{"compound": "RhGe", "space_group": "Pnma", "method": "vdW-DF2", "a-axis lattice constant [Å]": 5.775, "lattice parameter b [Å]": 3.719, "lattice parameter c [Å]": 6.527, "lab value": "a = 5.704, b = 3.215, c = 6.504 Å (orthorhombic MnP-type, Pnma setting, single crystal X-ray diffraction, on the paper's own axes)"}
{"compound": "Fe5 O12 Tb3", "space_group": "Ia-3d", "method": "BLYP", "remark": "4f levels left out", "calculated lowest direct bandgap [eV]": 0.67}
{"compound": "pyrochlore Y2Ti2O7", "space_group": "Fd-3m", "method": "r2SCAN meta-GGA", "isotropic shear modulus [GPa]": 111, "isotropic Young's modulus [GPa]": 281, "ν (polycrystalline)": 0.270, "c11 [GPa]": 362, "c12 [GPa]": 124, "c13 [GPa]": 124, "lab value": "C11 = 329.5 GPa (single crystal, resonant ultrasound spectroscopy)"}
{"compound": "chalcopyrite ZnSnAs2", "method": "HSEsol", "c33 [GPa]": 101, "c44 [GPa]": 48.4, "c66 [GPa]": 48.1}